Calculated properties

Task: estimate the HSE06 result for rutile-type ruthenia (+3% biaxial strain in the (110) plane, other dimensions held).
Answer: calculated band gap 0.00 eV
Experiment gives unstrained RuO2 (P42/mnm) a band gap of 0 eV (a metal, no gap).

Task: estimate the PET-MAD-S 1.6 (machine-learned potential) result for P1 Sc4 Te4 [C2/m, #12].
Answer: K0 50 GPa